Computed values

Crystal	Symmetry	System	Functional	Remark	Result	measured
HfVO4	C2/m, #12	(100) face, 12.1 Å thin film	r2SCAN meta-GGA	-	surface formation energy 1.08 J m-2	-
BaCa	R-3m, #166	Y-on-Ca substitution (Y_Ca), 1 out of 16	DFT (PBEsol)	-	DOS near EF (about ±0.4 eV) 1.497 states/eV per atom	-
Mg2GeSe4	I-42m, #121	-	GW (G₀W₀@r²SCAN)	-	calculated maximum bandgap in the neighbourhood of the Fermi energy 3.676 eV; calculated electronic gap between occupied and empty levels 3.676 eV	Mg2GeSe4 (orthorhombic, Pnma): band gap 2.02 eV (single crystal)
PbBrI	Pnma, #62	In-on-Pb substitution (In_Pb), 1 out of 8	r²SCAN+rVV10	-	net spin magnetisation per cell 1 Bohr magnetons; maximum local spin moment 0.327 Bohr magnetons	-
In4GaNAs4	I-4, #82	(100) face, 18.2 Å thin film	r²SCAN+D4	-	surface formation energy 1.06 J m-2	-
Pb7Bi4Se13	P-1, #2	neutral interstitial Cu (Cu_i), 48-atom simulation cell	r2SCAN meta-GGA	-	calculated maximum bandgap in the neighbourhood of the Fermi energy 0.810 eV; calculated electronic gap between occupied and empty levels 0.000 eV	undoped Pb7Bi4Se13 (C2/m): optical gap 0.23 eV (at an unstated temperature, by diffuse reflectance)
YAuSi	Pnma, #62	(001) face, 11.6 Å thin film	HSE06 hybrid DFT	-	calculated E_gap 0.00 eV	-
Sr4SnO6	R-3c, #167	neutral Sr vacancy defect (Vac_Sr) (6-fold site), 44-atom simulation cell	DFT (PBEsol)	-	net spin magnetisation per cell 2 Bohr magnetons; maximum local spin moment 0.122 Bohr magnetons	-
NbRhCoGa	F-43m, #216	(110) face, 6.4 Å thin film	DFT (PBEsol)	-	DOS near EF (about ±0.2 eV) 0.782 states/eV per atom; maximum local spin moment 0.000 Bohr magnetons	-
InGa4P4As	Cm	-	DFT (PBEsol)	-	harmonic average of the effective mass of holes over crystal directions 0.174 m₀; polycrystalline shear modulus in the Voigt-Reuss-Hill approximation 45.65 GPa; Young's modulus E in the Hill approximation 114.4 GPa; Poisson's ratio (Hill) 0.254; Vickers hardness (empirical model) 6.893 GPa	-
FePt2Ni	I-4m2, #119	(100) face, 7.4 Å thin film	HSE06 hybrid DFT	doubtful: it includes the strain energy of another functional's geometry	surface formation energy 1.99 J m-2	-
WPt5Zn4	P4/mmm	(110) surface, 5.9 Å film	r2SCAN meta-GGA	-	avg. NN distance rNN 2.656 Å; geometric slab thickness excluding atomic radii 4.149 Å; shortest nearest-neighbor distance 2.606 Å	-
NiAs-type SnCu	-	-	r2SCAN meta-GGA	-	DOS near EF (about ±0.4 eV) 0.300 states/eV per atom	-
ScIr2Ga4	R-3m, #166	Zn-on-Ga substitution (Zn_Ga) (10-fold site), 1 out of 16	r2SCAN meta-GGA	-	substitution energy E_sub 0.45 eV	-
Cs2TeCl4I2	I4/mmm, #139	-	TASK	-	median energy of optical transitions 5.619 eV	-
ZrTiCoPd	P4mm, #99	(110) face, 4.2 Å thin film	HSE06 hybrid DFT	doubtful: it includes the strain energy of another functional's geometry	surface formation energy 1.65 J m-2	-
MoSTe	-	2D sheet	MS-PBEl	-	electron affinity (EA) 3.97 eV	-
ZrGe	Cmcm, #63	(010) face, 20.1 Å thin film	GAM	-	workfunction 3.28 eV	-
MgY4Ag5	P4/mmm, #123	neutral Ag vacancy defect (Vac_Ag) (site 3 of 3), 40-atom simulation cell	r2SCAN meta-GGA	-	DOS near EF (about ±0.4 eV) 0.675 states/eV per atom	-
AgCu2	P3112	-	DFT (PBEsol)	-	heat of formation 0.10 eV per atom	-
Mg4HgPbSe4Te2	Cm, #8	-	HSE06 hybrid DFT	-	harmonic average of the effective mass of holes over crystal directions 1.059 m₀	-
TiGeTe4	Cmc21, #36	-	BEEF-vdW	-	calculated E_gap 0.18 eV	-
MgZnS2	Pmc21	(010) surface, 6.8 Å film	PBEsol+D3	doubtful: it includes the strain energy of another functional's geometry	surface formation energy 0.79 J m-2	-
Ca2SCl2	R-3m, #166	-	TASK	doubtful	harmonic average of the effective mass of holes over crystal directions 1.210 m₀	-